First-principles data

We ran HSE06 on GaAlPt4Lu4 (C2/m) and found that its volume is 20 Å³ per atom.
We ran vdW-DF3-opt2 on MoTiSi3C5 (P3m1) (+2% (0001) biaxial strain) and found that its volume is 12 Å³ per atom.
When In4As2NP (Cm) (ε_[001] = +1%, uniaxial) is calculated with PBEsol, the volume is 24 Å³ per atom.
We ran LDA on Bi2LaSb (C2/m) and found that its volume is 29 Å³ per atom.
When AlIn4P4As (Imm2) (+1.5% (010) biaxial strain) is calculated with HSE06, the volume is 26 Å³ per atom.
We ran PBEsol on ilmenite-type zinc metastannate (R-3) and found that its volume is 11 Å³ per atom.
When Au3Nb4 (P6/mmm) is calculated with HSE06, the volume is 18 Å³ per atom.
When GaIn2ScN4 (R3m) is calculated with r2SCAN, the volume is 12 Å³ per atom.
We ran SG4 on Ag2Au4Ca (I4/mmm) and found that its volume is 19 Å³ per atom.
When manganese(II) oxide (R3m) is calculated with r2SCAN, the volume is 13 Å³ per atom. As measured, MnO (Fm-3m) has a volume of 10.98 Å³/atom (diffraction).
We ran PET-OMat-S (machine-learned potential) on Rh2CuSi (Immm) and found that its volume is 13 Å³ per atom.
We ran MACE-MPA-0 (machine-learned potential) on HgAsP (R3m) (remark: doubtful: it relaxed to a cell whose proportions differ from the given one's by over 8%) and found that its volume is 29 Å³ per atom.
We ran PBEsol on monoclinic H2CdO2 and found that its volume is 10 Å³ per atom. Measurements on it find a volume of 9.85 Å³/atom (diffraction).
We ran TM on ZnMg2Te3 (P-3m1) and found that its volume is 25 Å³ per atom.
We ran HISS on La4Ga2Pb3Ge3 (C2) and found that its volume is 27 Å³ per atom.
When monoclinic Gd2O3 (C2/m) is calculated with HSE06, the volume is 14 Å³ per atom. In experiments on Gd2O3 (Ia-3), the volume is 15.70 Å³/atom (diffraction).
We ran LDA on Pd3Pt (Pmm2) and found that its volume is 14 Å³ per atom.
We ran PBEsol on Pt4Nb (I4/m) and found that its volume is 15 Å³ per atom.
We ran r2SCAN+D3(BJ) on BiInO4 (Cmmm) (+1.5% (001) biaxial strain) and found that its volume is 14 Å³ per atom.
When AgSc2Si2 (P4/mbm) is calculated with HSE06, the volume is 18 Å³ per atom.
We ran PBEsol on TlCs2Cl5 (I4mm) and found that its volume is 36 Å³ per atom. Experimentally, TlCs2Cl5 (Pnma) has a volume of 32.49 Å³/atom (diffraction).
When Ga2InSbN4 (R3m) is calculated with LDA, the volume is 14 Å³ per atom.
We ran HSEsol on AlGaMn4 (Cmmm) and found that its volume is 11 Å³ per atom.
We ran rVV10 on gallium(III) selenide (Cmc21) and found that its volume is 24 Å³ per atom. Experimentally, Ga2Se3 (Cc) has a volume of 24.56 Å³/atom (diffraction).
When Pt8Mo2WCr (I4/mmm) is calculated with HSE06, the volume is 15 Å³ per atom.
We ran PBEsol on Ga2Cu2STe3 (C2) and found that its volume is 24 Å³ per atom.
When Zn2Al (Fm-3m) is calculated with vdW-DF3-opt2, the volume is 18 Å³ per atom.
We ran r2SCAN+SOC on AlMo2TiC2 (P63/mmc) and found that its volume is 12 Å³ per atom.
When Li2CaSe2 (P-3m1) is calculated with r2SCAN+rVV10, the volume is 21 Å³ per atom.
We ran optB88-vdW on WYN3 (Cmcm) and found that its volume is 14 Å³ per atom.
When LiAg2Al (Fm-3m) is calculated with PET-OMat-S (machine-learned potential), the volume is 16 Å³ per atom. Experiment gives it a volume of 15.74 Å³/atom (diffraction).
We ran PBEsol on K2MgZnAs2 (P-4m2) and found that its volume is 25 Å³ per atom.